DFT results

In experiments on CoSi (B20 cubic, P213), the highest zone-centre phonon is 423.4 cm⁻¹ (single crystal, 40 K, inelastic neutron scattering). Within r2SCAN, CsCl-type CoSi (space group Pm-3m) (remark: without LO-TO splitting) is found to have a top zone-centre optical mode of 294 cm⁻¹. Within PET-OMat-S (machine-learned potential), VGaSr2O6 (space group P4/mmm, no. 123) (remark: without LO-TO splitting) is found to have a top zone-centre optical mode of 691 cm⁻¹. B2Al4AsPSb4 (space group P3m1, no. 156) was studied in PET-OMAD-S+D3(BJ) (machine-learned potential) (remark: without LO-TO splitting), where its top zone-centre optical mode equals 592 cm⁻¹. Within PBE, Al6P2As3Sb (space group Cm) (+1.6% uniaxial strain along [001]) (remark: without LO-TO splitting) is found to have a top zone-centre optical mode of 386 cm⁻¹. Within PET-MAD-S 1.6 (machine-learned potential), Ga2Sc2YN5 (space group I4mm, no. 107) (remark: without LO-TO splitting) is found to have a top zone-centre optical mode of 677 cm⁻¹. Within PET-MAD-S 1.6 (machine-learned potential), B1 tantalum monocarbide (under uniaxial strain of +1.5% in the [001] direction) (remark: without LO-TO splitting) is found to have a top zone-centre optical mode of 520 cm⁻¹. Within SevenNet-0 (machine-learned potential), RuAl (space group Pm-3m, no. 221) (at the lattice parameters of ZrRu) (remark: without LO-TO splitting) is found to have a top zone-centre optical mode of 85 cm⁻¹. Within PET-OMat-S (machine-learned potential), Ni3Ru2Si10 (space group I4/mmm, no. 139) (remark: without LO-TO splitting) is found to have a top zone-centre optical mode of 380 cm⁻¹. Within PET-OMat-S (machine-learned potential), CdPbSSe (space group Pmm2, no. 25) (remark: without LO-TO splitting) is found to have a top zone-centre optical mode of 211 cm⁻¹. In the lab, unstrained ZnTe (zinc blende, F-43m) shows a highest zone-centre phonon of 177 cm⁻¹ (single crystal, 300 K, off-resonance Raman). Within PBE, sphalerite zinc telluride ((001)-plane biaxial strain: +1%) (remark: without LO-TO splitting) is found to have a top zone-centre optical mode of 187 cm⁻¹. Within PBEsol, spinel magnesium scandium sulfide (initial structure: Fd-3m) (remark: without LO-TO splitting) is found to have a top zone-centre optical mode of 363 cm⁻¹. Al2PAs (space group P-4m2, no. 115) (under +1.8% shear between [100] and [001]) was studied in LDA (remark: without LO-TO splitting), where its top zone-centre optical mode equals 422 cm⁻¹. Within SevenNet-l3i5 (machine-learned potential), LaLuO2S (space group P3m1) (-0.75% biaxial strain in the (0001) plane) (remark: without LO-TO splitting) is found to have a top zone-centre optical mode of 674 cm⁻¹. Experimentally, unstrained GeTe (rhombohedral, R3m) has a highest zone-centre phonon of 140 cm⁻¹ (A1 mode, Raman). Within PET-OMat-S (machine-learned potential), rhombohedral germanium monotelluride ((0001)-plane biaxial strain: +0.75%) (remark: without LO-TO splitting) is found to have a top zone-centre optical mode of 144 cm⁻¹. Within PBEsol, Al2CuAg (space group P-6m2, no. 187) ((0001)-plane biaxial strain: -0.5%) (remark: without LO-TO splitting) is found to have a top zone-centre optical mode of 293 cm⁻¹. Ge3Si (space group P-4m2, no. 115) ((100)-plane biaxial strain: -1%) was studied in LDA (remark: without LO-TO splitting), where its top zone-centre optical mode equals 410 cm⁻¹.